Computed values

compound & symmetry & case & measured & functional & remark & result \\
\hline
ZnInAlO$_{4}$ & No. 74 & - & - & MACE-MPA-0 (machine-learned potential) & - & heat of formation -2.15 eV per atom \\
Fe$_{2}$CoZn & No. 123 & - & - & DFT-PBE & - & compression modulus 167 GPa \\
WGeSi$_{2}$O$_{8}$ & No. 47 & - & - & SCAN & - & density of states within about 0.4 eV of the Fermi energy 0.193 states/eV per atom \\
Mn$_{2}$PtNi$_{5}$ & No. 123 & - & - & SevenNet-l3i5 (machine-learned potential) & - & modulus of rigidity (Hill average) 67.62 GPa; VRH Young's modulus 179.8 GPa; elastic stiffness constant C$_{11}$ 295.2 GPa; elastic stiffness constant C$_{12}$ 94.06 GPa; elastic stiffness constant C$_{13}$ 144.0 GPa; elastic stiffness constant C$_{33}$ 229.0 GPa \\
RhTe & P63/mmc & - & - & MACE-MPA-0 (machine-learned potential) & - & frequency of the lowest Γ-point optical mode (negative values denote imaginary frequencies) 56.40 1/cm \\
FePt3 & P4/mmm & +1.5% biaxial strain in the (001) plane & unstrained FePt3 (disordered, Fm-3m): saturation moment per atom = 1 μB (disordered by plastic deformation, 24.9 at.% Fe) & LAK & - & net spin moment 0.00 Bohr magnetons per atom \\
Mg2CrMoO8 & Amm2 & -0.75% uniaxial strain along [100] & - & DFT-PBEsol & - & lattice parameter along the a axis 6.314 Å; lattice parameter b 5.626 Å; c lattice constant 8.469 Å; density ρ 3.583 g cm⁻³; average nearest-neighbor distance 1.754 Å; shortest O–neighbor distance in the first coordination shell 1.616 Å \\
GeSiC2 & P3m1 & +2.4% biaxial strain in the (11-20) plane & - & GFN1-xTB (tight binding) & - & total energy per atom referenced to zero strain 17.05 meV atom⁻¹; mean in-plane stress (negative in compression) 9.319 GPa \\
HfMoN$_{2}$F$_{2}$ & No. 115 & - & - & TPSS & - & calculated band gap 0.23 eV \\
lanthanum monosulfide & No. 225 & fixed YS cell & - & r2SCAN+rVV10 & - & density of states within about 0.2 eV of the Fermi energy 0.434 states/eV per atom; Fermi-surface average of v$_{F}$ 8.703 10⁵ m/s \\
WMoS$_{2}$Se$_{2}$ & No. 156 & (0001) biaxial strain, ε = -3% & - & PBE+D3(BJ) & - & lattice parameter along the a axis 3.117 Å; c lattice constant 12.55 Å; density ρ 7.894 g cm⁻³; average nearest-neighbor distance 2.430 Å; shortest Mo–neighbor distance in the first coordination shell 2.383 Å; maximum distance from Mo to its first-shell neighbors 2.508 Å \\
tantalum ditelluride & - & free-standing 2D crystal & - & DFT-r2SCAN & - & WF 5.03 eV \\
MgPb2S2Se & Imm2 & +1.5% biaxial strain in the (100) plane & - & DFT-PBE & - & maximum distance from Pb to its first-shell neighbors 3.179 Å; out-of-plane strain normal to (100) -0.963 % \\
MgCdSSe & No. 156 & +2.4% biaxial strain in (10-10), no Poisson relaxation & - & vdW-DF-cx & - & total energy per atom referenced to zero strain 10.10 meV atom⁻¹; mean in-plane stress (negative in compression) 2.456 GPa \\
W$_{2}$Re$_{2}$SSe$_{7}$ & No. 6 & +3.6% [100] uniaxial strain & - & r2SCAN+D3(BJ) & - & density of states within about 0.4 eV of the Fermi energy 0.368 states/eV per atom; total energy per atom referenced to zero strain 10.62 meV atom⁻¹; applied uniaxial stress (σ > 0 for tension) 4.678 GPa \\
Ni$_{3}$Cu$_{3}$Sn$_{2}$ & No. 25 & (001) biaxial strain, ε = -1.2% & - & DFT (LDA) & - & density of states within about 0.2 eV of the Fermi energy 0.492 states/eV per atom; total energy per atom referenced to zero strain 2.526 meV atom⁻¹; mean in-plane stress (negative in compression) -2.693 GPa \\
Ge$_{2}$Bi$_{2}$S$_{2}$Te$_{3}$ & No. 8 & - & - & DFT-PBE & doubtful & average electron effective mass 0.20 m_e \\
CdPbSe$_{2}$ & No. 123 & - & - & PET-OMat-S (machine-learned potential) & - & modulus of rigidity (Hill average) 25.13 GPa; VRH Young's modulus 64.19 GPa; elastic stiffness constant C$_{11}$ 80.37 GPa; elastic stiffness constant C$_{12}$ 45.86 GPa; elastic stiffness constant C$_{13}$ 18.09 GPa; elastic stiffness constant C$_{33}$ 107.4 GPa \\
Ge$_{3}$Sn & No. 11 & (001) biaxial strain, ε = +0.8% & - & DFT-r2SCAN & - & V/N 26.1 Å³/atom \\
Ni$_{5}$Zn$_{2}$Al$_{3}$ & No. 123 & - & - & DFT (LDA) & - & V/N 11.2 Å³/atom \\
Ag$_{2}$CuSn & No. 25 & (001) biaxial strain, ε = +1.6% & - & PET-OMAD-S (machine-learned potential) & - & V/N 17.0 Å³/atom \\
calcite (calcium carbonate) & - & - & - & PBE+D3 & - & calculated lowest direct band-gap energy E$_{dir}$ 5.154 eV \\
Cs$_{2}$Ti$_{6}$V$_{2}$O$_{17}$ & No. 12 & - & - & PBE+U & - & heat of formation -3.12 eV per atom \\
MnFe$_{10}$Cu$_{4}$Ge$_{5}$ & No. 166 & - & - & DFT-PBE & - & heat of formation 0.05 eV per atom \\
stishovite (silica) & No. 136 & - & volume = 7.75 Å³/atom (diffraction) & BKS (force field) & - & V/N 7.6 Å³/atom \\
FeRhPtAl & No. 47 & - & - & optB88-vdW & - & net spin moment 0.95 Bohr magnetons per atom \\
BiSb$_{3}$Te$_{6}$ & No. 8 & (100) biaxial strain, ε = -1.2% & unstrained BiSb3Te6 (alloy, R-3m): band gap = 0.17 eV (FTIR absorption edge) & PBE+D3(BJ) & doubtful: the gap is so narrow that the bands may be crossed or inverted & calculated lowest direct band-gap energy E$_{dir}$ 0.036 eV \\
Na2WO4 & Fd-3m & - & a = 9.108 Å (spinel) & DFT-PBE & - & lattice parameter along the a axis 9.251 Å; density ρ 4.930 g cm⁻³; average nearest-neighbor distance 1.980 Å \\
Co$_{2}$HfV$_{2}$ & No. 139 & - & - & r2SCAN+rVV10 & doubtful: it includes the strain energy of another functional's geometry & heat of formation 0.15 eV per atom \\
RuCoSi$_{4}$ & No. 166 & under 7.5 GPa pressure & - & DFT-PBEsol & - & lattice parameter along the a axis 3.689 Å; c lattice constant 20.03 Å; density ρ 5.745 g cm⁻³; average nearest-neighbor distance 2.275 Å; shortest Co–neighbor distance in the first coordination shell 2.225 Å; maximum distance from Co to its first-shell neighbors 2.285 Å \\
LaIr3 & R-3m & at 12 GPa & - & vdW-DF-cx & - & density of states within about 0.4 eV of the Fermi energy 0.880 states/eV per atom \\
Ti$_{2}$Sn$_{2}$S$_{5}$Te$_{3}$ & No. 6 & (001) biaxial strain, ε = -2.4% & - & PBE+D3(BJ) & - & maximum distance from Ti to its first-shell neighbors 2.475 Å; out-of-plane strain normal to (001) 1.865 % \\